First-principles data

[PET-OMAD-S (machine-learned potential)] rock-salt HfC, 8 GPa: mean atomic volume = 11.9 Å3/atom
[PET-MAD-S 1.6 (machine-learned potential)] rhombohedral AlInN2 [R3m], biaxially strained by -0.5% in the (0001) plane: ΔE vs. the undeformed cell = 0.738 meV atom⁻¹, direction-averaged in-plane stress σ_ip (positive for tension) = -1.851 GPa
[PBE] rhombohedral Al2ScInN4 [R-3m]: calculated lowest direct band-gap energy E_dir = 2.402 eV
[PBEsol] O3-RhNaO2 (remark: doubtful): lattice contribution to the c-axis thermal conductivity at 300 K = 8.052 W/mK
[PET-OMat-S (machine-learned potential)] hexagonal Ga2AgTi [P-6m2]: bulk modulus K = 94 GPa
[MEAM (force field)] Cu, 6 GPa: mean atomic volume = 11.3 Å3/atom [expt.: Cu (Fm-3m) at ambient pressure: volume = 11.81 Å³/atom (diffraction)]
[PBEsol] trigonal WTaC [P3m1]: theoretical density = 16.14 g cm⁻³, average nearest-neighbour interatomic distance = 2.133 Å, length of lattice vector a = 3.073 Å, lattice constant c = 4.741 Å, average of the 3 shortest interatomic distances from the W site = 2.118 Å
[PBEsol] rhombohedral GaInN2 [R-3m]: theoretical density = 8.035 g cm⁻³, average nearest-neighbour interatomic distance = 2.189 Å, length of lattice vector a = 3.138 Å, lattice constant c = 15.45 Å, average of the 6 shortest interatomic distances from the In site = 2.296 Å
[LDA] trigonal AlGaP2 [P3m1]: mean atomic volume = 19.9 Å3/atom
[PBE] cubic BAs [F-43m], +1.6% biaxial strain in the (111) plane, other dimensions held: directionally averaged hole effective mass (harmonic mean) = 0.232 m_e
[LDA] monoclinic InSc2Na3S6 [C2/m]: average electron effective mass = 0.63 m_e
[GLLB-SC] cubic Pb3SrSe4 [Pm-3m]: calculated bandgap = 0.95 eV